Computed values

| Crystal | Space group | System | experiment | Method | Remark | Result |
|---|---|---|---|---|---|---|
| Mg5HgSe4Te2 | P3m1 | - | - | SCAN0 | - | calculated smallest direct gap 2.177 eV |
| YScAg4 | C2/m | - | - | SevenNet-0 (machine-learned potential) | - | shear modulus (Hill average) 21.48 GPa; Young's modulus (Hill average) 58.69 GPa; Poisson's ratio (Hill average) 0.366; longitudinal speed of sound in a polycrystal 3.656 km/s; transverse speed of sound in a polycrystal 1.680 km/s; elastic Debye temperature 205.7 K |
| ordered Ca<sub>3</sub>In<sub>0.5</sub>Ga<sub>0.5</sub>O | Fm-3m | at 1 gigapascals | - | r2SCAN meta-GGA | - | volume 21.9 Å³ per atom |
| ScCu2Ga3 | P6/mmm | - | - | r2SCAN meta-GGA | - | density 6.892 g/cm³; mean distance to the nearest neighbour 2.572 Å; lattice constant a 5.151 Å; lattice constant c 3.998 Å; mean distance from the Ga site to its 8 nearest neighbours 2.533 Å |
| Sr<sub>3</sub>LaY<sub>3</sub>O<sub>9</sub> | R3 | - | - | MACE-MPA-0+D3(BJ) (machine-learned potential) | - | lowest optical phonon at the zone centre (negative if imaginary) 65.84 cm⁻¹ |
| LaPdIn<sub>2</sub>Si | Imm2 | - | - | GGA-PBEsol | - | lowest optical phonon at the zone centre (negative if imaginary) 36.78 cm⁻¹; electron-phonon coupling constant λ 0.283; electrons' mean free path at 300 K 10.62 nm |
| YIn<sub>3</sub>GaN<sub>5</sub> | R3m | - | - | r2SCAN meta-GGA | - | energy of formation -0.44 eV per atom |
| BeO<sub>2</sub> | Pa-3 | - | - | HSE06 hybrid DFT | - | bulk modulus 221 GPa |
| NaIrS<sub>2</sub> | P6<sub>3</sub>/mmc | - | - | PET-OMAD-S (machine-learned potential) | - | elastic constant C44 15.13 GPa; Poisson's ratio (Hill average) 0.315 |
| BeCu<sub>2</sub>SnSe<sub>2</sub>S<sub>2</sub> | C2 | - | - | GW (G0W0 from r²SCAN) | - | calculated band gap 1.12 eV |
| La<sub>6</sub>Pb<sub>3</sub>O<sub>2</sub> | I4/mmm | - | - | DFT-LDA | doubtful: it includes the strain energy of another functional's geometry | energy of formation -1.54 eV per atom |
| Sc2SbAs | R-3m | - | - | GGA-PBEsol | - | volume 22.1 Å³ per atom |
| Sr<sub>2</sub>CdB<sub>2</sub>O<sub>6</sub> | C2/m | - | - | HISS | doubtful | hole mass (harmonic mean over directions) 1.267 m_e |
| 3R-LaCuO<sub>2</sub> | - | uniaxial [11-20] strain of +2% | - | HSE06+BSE | doubtful | binding energy of the lowest direct exciton 0.658 eV; energy of the lowest bright exciton 3.203 eV; refractive index at 589 nm with excitons 2.293 |
| MgTiTa | P4/nmm | - | - | SG4 | - | volume 18.9 Å³ per atom |
| Rh<sub>3</sub>AgGa<sub>2</sub> | P2/m | - | - | SevenNet-l3i5 (machine-learned potential) | - | volume 14.8 Å³ per atom |
| K<sub>2</sub>MnF<sub>2</sub>Cl<sub>4</sub> | I4/mmm | - | - | r2SCAN meta-GGA | - | highest zone-centre vibration of the computed cell 646.0 cm⁻¹; largest spin moment on one atom 2.664 μB |
| MgV<sub>2</sub>O<sub>6</sub> | C2/m | (001) in-plane biaxial strain of +0.8% | - | DD-r²SCANH | doubtful: this method may have relaxed the cell to another structure than the given one | calculated smallest direct gap 5.441 eV |
| ordered HfS<sub>0.5</sub>Se<sub>1.5</sub> | P-3m1 | - | - | SOGGA11 | doubtful: it includes the strain energy of another functional's geometry | energy of formation -1.46 eV per atom |
| In<sub>3</sub>Al<sub>3</sub>P<sub>2</sub>As<sub>4</sub> | P3m1 | - | - | B1WC | - | volume 24.2 Å³ per atom |
| OsO<sub>4</sub> | I-42m | at 6 gigapascals | OsO4 (C2) at ambient pressure: volume 16.43 Å³/atom (diffraction) | r²SCAN+D3(BJ) | - | volume 12.6 Å³ per atom |
| Cd<sub>4</sub>Mg<sub>2</sub>STe<sub>5</sub> | P3m1 | - | - | DD-RSH-CAM | - | calculated smallest direct gap 2.015 eV |
| Ba2PtH4 | I4/mmm | - | - | GGA-PBEsol | - | hole mass (harmonic mean over directions) 0.704 m_e; shear modulus (Hill average) 14.91 GPa; Young's modulus (Hill average) 39.72 GPa; elastic constant C11 75.86 GPa; elastic constant C12 25.65 GPa |
| IrRh<sub>2</sub>Zn | I-4m2 | - | - | HISS | - | volume 13.5 Å³ per atom |
| ordered Cd<sub>0.4</sub>Zn<sub>0.6</sub>S<sub>0.6</sub>Se<sub>0.4</sub> | R3m | - | - | HISS+SOC | - | calculated band gap 2.04 eV |
| ordered PbZr<sub>0.5</sub>Ti<sub>0.5</sub>O<sub>3</sub> | Cm | (010) in-plane biaxial strain of -3% | - | MACE-MPA-0 (machine-learned potential) | doubtful | volume 13.8 Å³ per atom |
| V<sub>5</sub>Ge | Cmmm | - | - | r²SCAN+SOC | - | density of states within about 0.2 eV of the Fermi level 0.822 states/eV per atom |
| Al<sub>2</sub>Ga<sub>2</sub>TiO<sub>8</sub> | C2/m | - | - | r²SCAN+rVV10 | - | volume 10.7 Å³ per atom |
| InB4P5 | Imm2 | - | - | HSE06 hybrid DFT | - | energy of formation -0.21 eV per atom |
| ordered In<sub>0.75</sub>Al<sub>0.25</sub>Sb<sub>0.75</sub>As<sub>0.25</sub> | Cm | uniaxial [100] strain of -0.5% | - | HSE06 hybrid DFT | - | calculated band gap 0.50 eV |
| ordered Mg<sub>0.5</sub>Zn<sub>0.5</sub>S | R-3m | - | - | DFT-LDA | - | volume 21.7 Å³ per atom |
| Al | - | uniaxial [111] strain of -3.6% | unstrained Al (Fm-3m): volume 16.41 Å³/atom (diffraction) | GGA-PBEsol | doubtful: the k-mesh, or the interpolation on it, may be too coarse | volume 15.8 Å³ per atom |